With DFT-r2SCAN, we obtain for Y3RuPt2 (Cmmm) an average volume per atom of 20.5 Å³/atom.

Calculations on tetragonal Ca7Sb3N2 (I4/mmm, tetragonal) with r2SCAN+rVV10 yield an average volume per atom of 24.4 Å³/atom.

With r2SCAN+rVV10, we obtain for triclinic C17H14CoN2O4 (P-1, triclinic) an average volume per atom of 9.0 Å³/atom.

With DFT-r2SCAN, we obtain for tetragonal Sc4MnAg3 (P4/mmm, tetragonal) an average volume per atom of 19.8 Å³/atom.

With DFT-r2SCAN, we obtain for tetragonal Hf5VSi4 (P4/m, tetragonal) an average volume per atom of 17.3 Å³/atom.

Calculations on orthorhombic RbMnHfF7 (Cmcm, orthorhombic) with r2SCAN+U yield an average volume per atom of 15.1 Å³/atom.

With DFT-r2SCAN, we obtain for orthorhombic Ti4Ir3Zn (Fmmm, orthorhombic) an average volume per atom of 14.9 Å³/atom.

Calculations on monoclinic ScAuSb2 (Cm, monoclinic) with DFT-r2SCAN yield an average volume per atom of 23.0 Å³/atom.

With DFT-r2SCAN, we obtain for tetragonal BaMg2Au2 (I4/mmm, tetragonal) an average volume per atom of 25.2 Å³/atom.

With r2SCAN+rVV10, we obtain for C15H14Cl2N2O2 (P-1) an average volume per atom of 10.3 Å³/atom.

Experimentally, WPO5 (Pna21) has a volume of 13.67 Å³/atom (diffraction). With r2SCAN+U, we obtain for orthorhombic WPO5 (P212121, orthorhombic) an average volume per atom of 15.2 Å³/atom.

Calculations on orthorhombic Ti2Pd5Pt (Pbam, orthorhombic) with DFT-r2SCAN yield an average volume per atom of 14.8 Å³/atom.

Calculations on Zr3RuGa3 (C2/m) with DFT-r2SCAN yield an average volume per atom of 18.4 Å³/atom.

With r2SCAN+U, we obtain for AgBiCuO4 (Imma) an average volume per atom of 13.7 Å³/atom.

With DFT-r2SCAN, we obtain for Sc2FePdC (P4/mmm) an average volume per atom of 15.2 Å³/atom.

Experiment gives C5H7BClNO2 (Pc) a volume of 10.33 Å³/atom (90 K, diffraction). With r2SCAN+rVV10, we obtain for monoclinic C5H7BClNO2 (Pc, monoclinic) an average volume per atom of 10.0 Å³/atom.

Calculations on orthorhombic La3N2Se (Cmcm, orthorhombic) with DFT-r2SCAN yield an average volume per atom of 22.8 Å³/atom.

Calculations on monoclinic La8N5 (C2/m, monoclinic) with DFT-r2SCAN yield an average volume per atom of 23.0 Å³/atom.

With r2SCAN+rVV10, we obtain for Ba2Sr5Sb3O2 (I4/mmm) an average volume per atom of 30.2 Å³/atom.

Experimentally, Mg5Ga2 (Ibam) has a volume of 20.68 Å³/atom (diffraction). Calculations on monoclinic pentamagnesium digallide (Mg5Ga2) (C2/c, monoclinic) with DFT-r2SCAN yield an average volume per atom of 21.0 Å³/atom.

With DFT-r2SCAN, we obtain for Cs2TlAl3F12 (R-3m) an average volume per atom of 15.4 Å³/atom.

Calculations on orthorhombic Sc3Mg3In2 (Amm2, orthorhombic) with DFT-r2SCAN yield an average volume per atom of 22.6 Å³/atom.

Calculations on Sr2Pt4GaGe3 (P-4m2) with DFT-r2SCAN yield an average volume per atom of 19.7 Å³/atom.

Calculations on La5Ni5Zn2 (C2/m) with DFT-r2SCAN yield an average volume per atom of 21.8 Å³/atom.